Simulation summary

Ta4AlC3 [P63/mmc, no. 194], phosphorus-on-carbon substitution (P_C) (site 2 of 2), 4.17% P doping | MS-PBEl | density of states within about 0.4 eV of the Fermi level: 0.315 states/eV per atom
LaOAt [P4/nmm, no. 129] | r2SCAN+D3(BJ) | formation energy: -3.14 eV per atom
Ca2MgCu3Sn4 [C222, no. 21] | AM05 | density of states within about 0.4 eV of the Fermi level: 0.357 states/eV per atom
Hf4SnS3Se7 [P3m1, no. 156] | HSE06+D3(BJ) | formation energy: -1.39 eV per atom
GaSe [P-6m2] | optB88-vdW | theoretical widest gap near the Fermi level: 0.838 eV | theoretical gap between filled and empty levels: 0.838 eV; vs experiment: band gap = 2.1 eV (layered bulk, photoluminescence)
BaCe2ZnS5 [I4/mcm, no. 140] | PBEsol+SOC (remark: doubtful: the moment doesn't fit the electron count, so bands are partly filled on this k-mesh) | largest spin moment on one atom: 0.880 μB | largest orbital moment on one atom, in size: 0.752 μB
Ti3Fe8Pt [P3m1, no. 156] | r2SCAN (remark: doubtful) | density of states within about 0.4 eV of the Fermi level: 0.745 states/eV per atom | spin polarisation near the Fermi level: -35.57 % | largest spin moment on one atom: 2.657 μB
Ti3Ru3Ni2Al2 (010) [Amm2, no. 38], film 8.3 angstroms in thickness | r2SCAN+rVV10 | surface energy: 2.58 J/m²
LaPtAs [P63/mmc, no. 194], zinc-on-arsenic substitution (Zn_As), 1 of 12 replaced | r2SCAN | lattice constant a: 4.392 Å | lattice constant c: 16.18 Å | mean distance from the doped site to its 3 nearest neighbours: 2.495 Å | change in volume per atom: -0.019 %
CaZnTeO5 [C2/c, no. 15] | MACE-MPA-0 (machine-learned potential) | lowest optical phonon at the zone centre (negative if imaginary): 31.68 cm⁻¹
HgZn2S3 [R3m, no. 160], copper-on-zinc substitution (Cu_Zn) (site 1 of 2), 1 of 8 replaced | PBEsol | substitution energy: 1.49 eV
δ3-molybdenum mononitride, aluminum-on-molybdenum substitution (Al_Mo) (site 1 of 2), 1 of 16 replaced | r2SCAN (remark: doubtful: a reported test of magnetic order or of stability may not show what is said of it) | substitution energy: 0.09 eV
Bi5Sb7 (010) [Cm, no. 8], film 6.6 angstroms in thickness | PBEsol | ionization energy: 4.46 eV
ordered Hf0.5Ti4.5Ge3 [P312, no. 149], neutral titanium vacancy (V_Ti) (site 4 of 4), relative to the pure elements, supercell of 32 atoms | optPBE-vdW (remark: doubtful: it includes the strain energy of another functional's geometry) | formation energy: 1.99 eV
InGa2Al3P6 [P1], Ge substituting for Ga, 1 in 6 | HSE06 | theoretical widest gap near the Fermi level: 2.024 eV | theoretical gap between filled and empty levels: 0.000 eV
Sc5ZrN6 [C2/m], O substituting for N (site 2 of 2), 1 in 18 | r2SCAN | substitution energy: -2.32 eV
CaBi2O4 (001) [C2/m, no. 12], film 12.2 angstroms in thickness | HSE06 | surface energy: 0.19 J/m²
InBSb2 [P3m1] | r2SCAN | lattice constant a: 4.113 Å | lattice constant c: 7.117 Å | density: 5.879 g/cm³ | mean distance to the nearest neighbour: 2.446 Å | shortest distance between two atoms: 2.295 Å
SnGe5SSe5 [Pm, no. 6], tellurium-on-selenium substitution (Te_Se) (site 5 of 5), 1 of 10 replaced | rSCAN | substitution energy: 0.36 eV
Cu3Zn [C2/m, no. 12], neutral zinc vacancy (V_Zn), 32-site supercell, μ_Zn at the Zn-rich limit | PET-OMAD-S (machine-learned potential) | formation energy: 1.57 eV
Sc2SbS (11-20) [R3m, no. 160], film 5.6 angstroms in thickness | mBEEF | work function: 3.92 eV
CoAg2Al2 [Fmmm] | r2SCAN | density of states within about 0.4 eV of the Fermi level: 0.440 states/eV per atom | spin polarisation near the Fermi level: -23.24 % | largest spin moment on one atom: 2.070 μB
SnGeSTe [Pm, no. 6] | HSE06 | theoretical smallest direct gap: 1.070 eV | hole mass (harmonic mean over directions): 0.253 m_e
In5Al2P4Sb3 [Cm, no. 8], neutral aluminum self-interstitial (Al_i), relative to the pure elements, supercell of 42 atoms | TM (remark: doubtful: it includes the strain energy of another functional's geometry) | formation energy: 1.84 eV
ZrAgCu [P-6m2] | r2SCAN | lattice constant a: 4.535 Å | lattice constant c: 2.846 Å
V5W4 [P-3m1] | BEEF-vdW | density of states within about 0.4 eV of the Fermi level: 1.007 states/eV per atom
TaMo3Ge4Si4 [Pm], Ga substituting for Si (next to 3 Ge, 3 Mo, 2 Si and 1 Ta), 25% Ga | r2SCAN+D3(BJ)-ATM | density of states within about 0.4 eV of the Fermi level: 0.363 states/eV per atom
CrRu2Zn (110) [P4/mmm, no. 123], film 8.1 angstroms in thickness | HSE06 | work function: 4.80 eV
Cd3Zn3S4Te2 [P3m1], Hg substituting for Zn (site 3 of 3), 1 in 12 | r2SCAN | lattice constant a: 4.174 Å | lattice constant c: 20.41 Å | mean distance from the doped site to its 4 nearest neighbours: 2.692 Å | change in volume per atom: 1.042 %
L12 Ni3Fe [Pm-3m, no. 221], hafnium-on-iron substitution (Hf_Fe), 1 of 8 replaced | TM (remark: doubtful: it includes the strain energy of another functional's geometry) | substitution energy: -0.86 eV
KIrS2 (11-20) [R-3m, no. 166], film 7.4 angstroms in thickness | MACE-MPA-0 (machine-learned potential) | surface energy: 0.72 J/m²
Sr2RuRhGe2 [P-4m2, no. 115], neutral rhodium-on-germanium antisite defect (Rh_Ge), supercell size: 24 atoms | r2SCAN | density of states within about 0.4 eV of the Fermi level: 0.492 states/eV per atom